{"formula": "Ag2 S2 Si1 Te2 Zn1", "sg": "Cm", "xc": "r²SCAN", "ΔHf [eV atom⁻¹]": -0.36}
{"formula": "Al1 Co2 Ru2 Ti2 Zn1", "sg": "P4̄m2", "xc": "PBEsol", "ΔHf [eV atom⁻¹]": -0.53}
{"formula": "Pd1 Ru1 Sr2 Zn1", "sg": "Imm2", "xc": "PBEsol", "ΔHf [eV atom⁻¹]": -0.14}
{"formula": "Ba4 O8 Ru1 Ti1", "sg": "Cmmm", "xc": "MACE-MPA-0 (machine-learned potential)", "ΔHf [eV atom⁻¹]": -2.63}
{"formula": "S1 Se5 Ti3", "sg": "Cm", "xc": "r2SCAN+rVV10", "remark": "doubtful: it includes the strain energy of another functional's geometry", "ΔHf [eV atom⁻¹]": -1.35}
{"formula": "Al1 B1 Ga4 P4 Sb2", "sg": "Cm", "xc": "WC", "remark": "doubtful: it includes the strain energy of another functional's geometry", "ΔHf [eV atom⁻¹]": -0.21}
{"formula": "Cl6 Gd1 In1", "sg": "C2/c", "xc": "MACE-MPA-0+D3(BJ) (machine-learned potential)", "ΔHf [eV atom⁻¹]": -1.91}
{"formula": "C17H10N5O8S4", "sg": "P-1", "xc": "optB88-vdW", "remark": "doubtful: it includes the strain energy of another functional's geometry", "ΔHf [eV atom⁻¹]": -0.18}
{"formula": "CoOBr", "sg": "Pmmn", "xc": "BEEF-vdW", "ΔHf [eV atom⁻¹]": -0.73}
{"formula": "Fe5Ge", "sg": "P4/mmm", "xc": "PET-OMat-S (machine-learned potential)", "ΔHf [eV atom⁻¹]": -0.01}
{"formula": "Sc4TiTe3", "sg": "Pm-3m", "xc": "GAM", "remark": "doubtful", "ΔHf [eV atom⁻¹]": -0.02}
{"formula": "Al3 In5 P4 Sb4", "sg": "R3m", "xc": "r²SCAN", "ΔHf [eV atom⁻¹]": -0.30}
{"formula": "Pb1 Sc1", "sg": "Pnma", "xc": "PBEsol", "ΔHf [eV atom⁻¹]": -0.38}
{"formula": "BaPbHgO2Cl2", "sg": "Cm", "xc": "HSE06", "ΔHf [eV atom⁻¹]": -1.61}
{"formula": "Hf1 Se6 V1 Zr1", "sg": "R3", "xc": "HSE06+D3(BJ)", "remark": "doubtful: it includes the strain energy of another functional's geometry", "ΔHf [eV atom⁻¹]": -1.23}
{"formula": "Ir2 Nb1 Ni1", "sg": "Cmcm", "xc": "r²SCAN", "remark": "doubtful: it includes the strain energy of another functional's geometry", "ΔHf [eV atom⁻¹]": -0.52}
{"formula": "Si3NbHf2N6", "sg": "P3m1", "xc": "MACE-MPA-0 (machine-learned potential)", "ΔHf [eV atom⁻¹]": -0.72}
{"formula": "Mo1 Ta1 Ti2", "sg": "P4/mmm", "xc": "r²SCAN", "ΔHf [eV atom⁻¹]": 0.03}
{"formula": "Ni6 Sn1 Sr2", "sg": "C2/m", "xc": "r²SCAN", "ΔHf [eV atom⁻¹]": 0.02}
{"formula": "Ag7 Ni2", "sg": "Fmmm", "xc": "PBEsol", "ΔHf [eV atom⁻¹]": 0.14}
{"formula": "S3 Sb2", "sg": "R3̄c", "xc": "r²SCAN", "ΔHf [eV atom⁻¹]": -0.22, "experimental value": "S3 Sb2 (amorphous, orange): formation enthalpy -147.3 kJ/mol (298 K)"}
{"formula": "WV4", "sg": "I4/m", "xc": "MACE-MPA-0 (machine-learned potential)", "ΔHf [eV atom⁻¹]": -0.04}
{"formula": "Ga5 Ru2 Sr1", "sg": "Immm", "xc": "LDA", "remark": "doubtful: it includes the strain energy of another functional's geometry", "ΔHf [eV atom⁻¹]": -0.34}
{"formula": "FeMnPt4Ni4", "sg": "P4mm", "xc": "r2SCAN+rVV10", "remark": "not the ground state; doubtful: it includes the strain energy of another functional's geometry", "ΔHf [eV atom⁻¹]": -0.22}
{"formula": "Sc2SiSe", "sg": "Cmcm", "xc": "PET-MAD-S 1.6 (machine-learned potential)", "ΔHf [eV atom⁻¹]": -1.37}
{"formula": "LaCuCoP2", "sg": "I-4m2", "xc": "r²SCAN", "remark": "doubtful: it relaxed to a cell whose proportions differ from the given one's by over 8%", "ΔHf [eV atom⁻¹]": -0.85}
{"formula": "δ′-Ti₂N", "xc": "RPA@r2SCAN", "ΔHf [eV atom⁻¹]": -1.29, "experimental value": "Ti2N (P42/mnm): formation enthalpy -397.4 kJ/mol, or -1.373 eV/atom (handbook value quoted as experimental)"}
{"formula": "La4 Pb3", "sg": "R3̄", "xc": "PBEsol", "ΔHf [eV atom⁻¹]": -0.61, "experimental value": "La4 Pb3 (I-43d): formation enthalpy -489 kJ/mol, or -0.724 eV per atom (give or take 0.022, at 300 K, by direct isoperibol calorimetry)"}
{"formula": "Ba1 Hf1 O6 Pb2", "sg": "P4mm", "xc": "MACE-MPA-0 (machine-learned potential)", "ΔHf [eV atom⁻¹]": -2.26}
{"formula": "Na3 Nb2 S11", "sg": "C2/c", "xc": "PBEsol", "ΔHf [eV atom⁻¹]": -0.78}
{"formula": "Al2 Fe2 Ir2 Ni1 Ti1", "sg": "P4̄m2", "xc": "SevenNet-l3i5 (machine-learned potential)", "remark": "not the ground state", "ΔHf [eV atom⁻¹]": -0.56}
{"formula": "Mg1 O6 Ta1 V2", "sg": "R3", "xc": "RPA@r2SCAN", "ΔHf [eV atom⁻¹]": -2.71}